crystal  space group  system  method  remark  result  observed
NiV2  C2/m  -  DFT (PBEsol)  -  density of states N(E) averaged over approximately E_F ± 0.4 eV 1.033 states/eV per atom; max. Γ phonon freq. (computed cell) 324.0 cm⁻¹  -
Sn2Ta2S7Se  P3m1  -1.5% uniaxial strain parallel to [11-20]  HSE06+D3(BJ)  -  density of states N(E) averaged over approximately E_F ± 0.4 eV 0.230 states/eV per atom; strain energy per atom 2.046 meV/atom; uniaxial stress σ (positive in tension) -2.315 GPa  -
PtCoRuTa  P2/m  -  r2SCAN+rVV10  -  density of states N(E) averaged over approximately E_F ± 0.4 eV 0.637 states/eV per atom  -
AlPt  P2/m  -  optB88-vdW  -  density of states N(E) averaged over approximately E_F ± 0.4 eV 0.339 states/eV per atom  -
NbMnCoGa  F-43m  -  SG4  -  density of states N(E) averaged over approximately E_F ± 0.4 eV 0.581 states/eV per atom  -
NiNaO2  P21/c  -  WC  -  density of states N(E) averaged over approximately E_F ± 0.4 eV 0.407 states/eV per atom; spin polarization P close to the Fermi level 86.83 %; maximum spin magnetic moment on a single atom 0.744 μ_B  NiNaO2 (monoclinic Jahn-Teller distorted layered structure, C2/m): ordered moment 1 μB (powder, for Ni, neutron diffraction)
Ni4RhNb  F-43m  -  r2SCAN+rVV10  -  density of states N(E) averaged over approximately E_F ± 0.4 eV 1.071 states/eV per atom  -
VTiC  I-42d  -  DFT (PBEsol)  -  density of states N(E) averaged over approximately E_F ± 0.4 eV 0.555 states/eV per atom  -
AlCd  P-6m2  3 + 3 superlattice  DFT (PBEsol)  -  density of states N(E) averaged over approximately E_F ± 0.4 eV 0.381 states/eV per atom  -
Fe2Sb2O7  C2/m  -  DFT (r2SCAN)  not the ground state  density of states N(E) averaged over approximately E_F ± 0.4 eV 0.241 states/eV per atom; spin polarization P close to the Fermi level -85.81 %; modulus of rigidity (Hill average) 25.95 GPa; modulus of elasticity (Hill average) 70.53 GPa; maximum spin magnetic moment on a single atom 3.607 μ_B; Poisson's ratio from the Hill-averaged bulk and shear moduli 0.359  -
Au2CaSi2  Fmmm  -  hybrid DFT (HSE06)  -  density of states N(E) averaged over approximately E_F ± 0.4 eV 0.244 states/eV per atom  -
Y8Si5C  I-4  +2.4% biaxial strain parallel to (001)  WC  -  density of states N(E) averaged over approximately E_F ± 0.4 eV 0.428 states/eV per atom  -
Al2Ni  Pnnm  in the unit cell of NiSi2  WC  -  density of states N(E) averaged over approximately E_F ± 0.4 eV 0.488 states/eV per atom  -
HfPd2Al  P4/mmm  -  hybrid DFT (HSE06)  -  density of states N(E) averaged over approximately E_F ± 0.4 eV 0.476 states/eV per atom  -
PbZr4Y4Sb3  I4mm  -  DFT (PBEsol)  -  density of states N(E) averaged over approximately E_F ± 0.4 eV 0.840 states/eV per atom; max. Γ phonon freq. (computed cell) 231.5 cm⁻¹; formation energy referenced to the P4/nmm phases of YZrPb and YZrSb 1.348 meV/atom  -
Au2Ta  P6/mmm  -  LAK  -  density of states N(E) averaged over approximately E_F ± 0.4 eV 0.324 states/eV per atom  -
2H-Ag  -  -  optB88-vdW  -  density of states N(E) averaged over approximately E_F ± 0.4 eV 0.277 states/eV per atom  -
CdSi  Pnma  in the unit cell of MgSi  DFT (PBEsol)  -  density of states N(E) averaged over approximately E_F ± 0.4 eV 0.259 states/eV per atom  -
V2CuPd5  I4/mmm  -  r2SCAN+SOC  -  density of states N(E) averaged over approximately E_F ± 0.4 eV 0.843 states/eV per atom; formation energy referenced to the P4/mmm phases of VCu3 and VPd3 -35.52 meV/atom  -
MoTi5C4Si2  P3m1  -  hybrid DFT (HSE06)  -  density of states N(E) averaged over approximately E_F ± 0.4 eV 0.242 states/eV per atom  -
SnSO  P21212  -  rVV10  -  density of states N(E) averaged over approximately E_F ± 0.4 eV 0.107 states/eV per atom  -
Pb3SnGe8  Cm  -  hybrid DFT (HSE06)  -  density of states N(E) averaged over approximately E_F ± 0.4 eV 0.141 states/eV per atom  -
MgYAgAu  I4/mmm  -  DFT (LDA)  -  density of states N(E) averaged over approximately E_F ± 0.4 eV 0.552 states/eV per atom; modulus of rigidity (Hill average) 36.11 GPa; modulus of elasticity (Hill average) 96.30 GPa; max. Γ phonon freq. (computed cell) 247.7 cm⁻¹; Poisson's ratio from the Hill-averaged bulk and shear moduli 0.334; v_L (polycrystal) 4.012 km s⁻¹  -
HgZnZr2Sc8  I4/mmm  -2% uniaxial strain parallel to [110]  hybrid DFT (HSE06)  -  density of states N(E) averaged over approximately E_F ± 0.4 eV 0.970 states/eV per atom; strain energy per atom 2.448 meV/atom; uniaxial stress σ (positive in tension) -1.403 GPa  -
inverse perovskite InSc3C  -  -  DFT (PBEsol)  -  density of states N(E) averaged over approximately E_F ± 0.4 eV 0.330 states/eV per atom; modulus of rigidity (Hill average) 88.27 GPa; modulus of elasticity (Hill average) 207.1 GPa; stiffness matrix element C11 231.3 GPa; stiffness matrix element C12 42.67 GPa; stiffness matrix element C44 84.46 GPa  -
AgCd3Ta6  Amm2  -  WC  -  density of states N(E) averaged over approximately E_F ± 0.4 eV 0.554 states/eV per atom  -
Sr4Ir4TlCdSi2  I4mm  -  DFT (r2SCAN)  -  density of states N(E) averaged over approximately E_F ± 0.4 eV 0.380 states/eV per atom  -
Ni3Ta  Fmmm  -  SCAN  -  density of states N(E) averaged over approximately E_F ± 0.4 eV 0.425 states/eV per atom  -
ZrRu6P4  P-6m2  -  DFT (r2SCAN)  -  density of states N(E) averaged over approximately E_F ± 0.4 eV 0.354 states/eV per atom  -
Rh4Zr4Zn3Mg  I4mm  -  r2SCAN+rVV10  -  density of states N(E) averaged over approximately E_F ± 0.4 eV 0.581 states/eV per atom  -
CaSrSb4  P-1  +1% biaxial strain parallel to (001)  DFT (r2SCAN)  doubtful  density of states N(E) averaged over approximately E_F ± 0.4 eV 0.250 states/eV per atom  -
V4Se5S3  Cm  -  rev-vdW-DF2  -  density of states N(E) averaged over approximately E_F ± 0.4 eV 0.630 states/eV per atom; spin polarization P close to the Fermi level 19.40 %; maximum spin magnetic moment on a single atom 0.913 μ_B  -